DFT results

[B3LYP] manganese(II) iodide (P3̄m1) (remark: it relaxed far from the starting structure): spin contribution to the Mn magnetic moment = 4.61 μB [experimental value: ordered moment 4.6 μB (CdI2 type, for Mn, helimagnetic phase)]
[hybrid DFT (HSE06)] SrBi₂O₆ (P3̄1m): ΔEf = -1.30 eV per atom
[LC-ωPBE] LiNbO3-type lithium tantalate, on the r2SCAN structure: calculated minimum direct band gap = 10.97 eV [experimental value: smallest direct gap 4.9 eV (298 K)]
[PBE0] KInSe₂ (C2/c): ΔEf = -1.06 eV per atom
[DD-r²SCANH with spin-orbit coupling] stibnite antimony trisulfide, on the r2SCAN+rVV10 structure: calculated band gap = 1.80 eV [experimental value: band gap 1.7 eV (0 K)]
[vdW-DF2] chalcopyrite copper indium telluride: longitudinal sound speed = 3.21 km s⁻¹, shear-wave speed = 1.72 km s⁻¹, Debye temperature θD = 174 K [experimental value: longitudinal speed of sound 3.52 km/s (at room temperature, by ultrasonic pulse-echo, on a polycrystal), transverse speed of sound 1.853 km/s (polycrystal, 295 K, ultrasonic pulse-echo), Debye temperature 195 K (chalcopyrite, calorimetric, 0 K value, low-temperature specific heat)]
[hybrid DFT (HSE06)] wurtzite aluminum nitride (remark: without LO-TO splitting): highest optical phonon frequency at Γ = 745 cm^-1 [experimental value: AlN (F-43m): highest zone-centre phonon 646 cm⁻¹ (film, infrared spectroscopic ellipsometry)]
[revPBE+D3] TiAu₂ (I4/mmm): spin contribution to the Ti magnetic moment = 0.42 μB
[hybrid DFT (HSE06)] ThOS (P4/nmm): calculated minimum direct band gap = 1.99 eV [experimental value: optical gap 2.22 eV (at an unstated temperature, by optical absorption, on a single crystal)]
[DFT (r2SCAN)] cubic calcium fluoride: modulus of elasticity in shear (isotropic) = 44.5 GPa, Young's modulus (isotropic average) = 115 GPa, isotropic Poisson's ratio = 0.287, C12 = 48.4 GPa, C13 = 48.4 GPa, C44 = 35.6 GPa [experimental value: shear modulus 42 GPa (cubic, 293 K, polycrystal average from single-crystal data), Young's modulus 99 GPa (polycrystal, Irtran 3), Poisson's ratio 0.29 (fluorite), C12 47 GPa (single crystal, 298 K), C44 33.7 GPa (cubic, single crystal)]
[AM05] marcasite-type iron diselenide: modulus of elasticity in shear (isotropic) = 104 GPa, Young's modulus (isotropic average) = 249 GPa, isotropic Poisson's ratio = 0.199, C11 = 242 GPa, C12 = 53.2 GPa, C13 = 100 GPa
[rev-vdW-DF2] beta-Ag₈SnSe₆ (remark: it relaxed far from the starting structure): calculated band gap = 0.00 eV [experimental value: optical gap 0.83 eV (β', 295 K, absorption edge)]